First-principles data

compound; symmetry; case; expt.; method; remark; result
Mg4Pd3In; P4/mmm; aluminum-for-magnesium substitution, 1/16 substitution; -; r2SCAN meta-GGA; -; density of states within about 0.4 eV of the Fermi energy 0.321 states/eV per atom
Ga2BN2P; Imm2; -; -; r2SCAN meta-GGA; -; average volume per atom 11.6 Å³/atom
TaMn2Co3; Cmmm; -; -; DFT (PBEsol); -; lowest optical phonon frequency at Γ (imaginary shown as negative) 113.2 cm-1
Sc2S2Te; Immm; (010) surface, 7.6 Å film; -; HISS; -; calculated direct gap E_g,dir 2.478 eV
Ti2MoCu(110); Fm-3m; t_film = 6.5 Å; -; HSEsol; doubtful: it includes the strain energy of another functional's geometry; surface energy 2.39 J m-2
Rb8SeSTe2; P2/m; -; -; r2SCAN meta-GGA; -; calculated bandgap energy 2.15 eV
Hf4CN(110); I4_1md; t_film = 8.0 Å; -; HSE06 hybrid DFT; -; electron work function 3.34 eV
Cr4Ga; I4/m; (110) surface, 9.0 Å film; -; DFT-LDA; -; density of states within about 0.2 eV of the Fermi energy 0.729 states/eV per atom
MgCd3ZnTe5; Cm; neutral Zn-on-Te antisite (next to 3 Cd and 1 Zn), 30-atom cell; -; r2SCAN meta-GGA; -; "average nearest-neighbor outward relaxation at the defect site -0.140 Å; maximum host-atom displacement 0.379 Å"
Y5Bi4S(001); I4/m; t_film = 6.1 Å; -; r2SCAN meta-GGA; -; electron work function 3.58 eV
PdGaO2; R-3m; -; -; DFT-LDA; -; density of states within about 0.2 eV of the Fermi energy 0.131 states/eV per atom
PdCuZnAl(110); P4mm; t_film = 10.7 Å; -; TASK; -; electron work function 4.47 eV
MnIr4; I4/m; (001) surface, 5.7 Å film; -; DFT (PBEsol); not the ground state; "density of states within about 0.2 eV of the Fermi energy 1.222 states/eV per atom; spin polarization ratio near the Fermi energy 11.83 %; maximum spin magnetic moment on a single atom 3.406 Bohr magnetons"
GeTe; P3m1; atomically thin sheet, 2-layer stack; -; optB86b-vdW; doubtful; valence band maximum below the vacuum level 5.08 eV
Hf2ZrS2Se4; -; neutral S-on-Se antisite (next to 2 Hf and 1 Zr) in a sheet, 27-atom cell; -; r2SCAN meta-GGA; -; "vertical distance between the top and bottom atoms 3.168 Å; average nearest-neighbor outward relaxation at the defect site -0.017 Å; maximum host-atom displacement 0.023 Å"
TaNb3O10; P1; sulfur-for-oxygen substitution (site 2 of 10), 1/20 substitution; -; HSE06 hybrid DFT; -; "calculated widest band gap in the vicinity of the Fermi level 2.384 eV; calculated energy gap between occupied and unoccupied states 2.384 eV"
LaAuAs; P63/mmc; (11-20) surface, 8.8 Å film; -; vdW-DF; -; density of states within about 0.2 eV of the Fermi energy 0.538 states/eV per atom
K4Na2AsBi; P-6m2; Se substituting for As, 1 in 4; -; DFT-LDA; doubtful; "total spin moment per cell 0.001 Bohr magnetons; maximum spin magnetic moment on a single atom 0.000 Bohr magnetons"
Y9ZrIn6; P1; dopant pair: middle; -; HSE06 hybrid DFT; -; density of states within about 0.4 eV of the Fermi energy 0.640 states/eV per atom
Cd6ZnS4Se3; R3m; neutral Cd vacancy (site 4 of 6), 42-atom cell; -; r2SCAN+D4; doubtful: the moment doesn't fit the electron count, so bands are partly filled on this k-mesh; "total spin moment per cell 1.194 Bohr magnetons; maximum spin magnetic moment on a single atom 0.202 Bohr magnetons"
ScPd5Te; P4/mmm; sulfur-for-tellurium substitution, 1/4 substitution; -; MS-PBEl; -; density of states within about 0.4 eV of the Fermi energy 0.365 states/eV per atom
SiGe17C2; Cm; middle pair; -; r2SCAN meta-GGA; -; minimum Si–Si separation 3.277 Å
Cs3Cl2Br; P-3m1; -; -; r2SCAN meta-GGA; -; "a-axis length 5.023 Å; cell parameter along the c axis 12.31 Å; mass per unit volume 3.392 g/cc; average nearest-neighbour interatomic distance 3.534 Å; minimum interatomic distance 3.514 Å"
TiAu2Al; -; (110) surface slab, thickness ≈ 9 Å; -; DFT-LDA; -; electron work function 4.63 eV
TiGeSe6; P-1; Zr substituting for Ti, 1 in 4; -; DFT-LDA; doubtful: it includes the strain energy of another functional's geometry; substitution energy -0.53 eV
LaTaO4; Cmc21; Ir substituting for Ta, 1 in 4; -; HSE06 hybrid DFT; -; substitution energy 8.86 eV
CaLaAg4Si4; P4/mmm; -; -; DFT (PBEsol); -; density of states within about 0.4 eV of the Fermi energy 0.275 states/eV per atom
Sb2Se2S; Cm; -; Sb2Se2S (alloy, Pnma): band gap 1.25 eV (nanostructure, optical absorption); HSEsol; -; calculated bandgap energy 0.77 eV
SrAuCuGe2; I-4m2; tin-for-germanium substitution, 1/10 substitution; -; r2SCAN meta-GGA; -; "a-axis length 4.407 Å; cell parameter along the c axis 10.49 Å; average of the 5 shortest interatomic distances from the doping site 2.739 Å; relative change in volume per atom 2.008 %"
CaV2Ga4; I4/mmm; neutral vacancy on the vanadium sublattice, 28 atoms per supercell; -; r2SCAN meta-GGA; doubtful; "average nearest-neighbor outward relaxation at the defect site -0.013 Å; maximum host-atom displacement 0.071 Å"
ZrTaSn2S8; P2/m; neutral Zr-on-Sn antisite (site 1 of 2), 24-atom cell; -; r2SCAN+D3(BJ); -; density of states within about 0.4 eV of the Fermi energy 0.274 states/eV per atom
Sc2CuAl; P4/mmm; -; -; r2SCAN meta-GGA; -; "a-axis length 3.249 Å; cell parameter along the c axis 6.914 Å"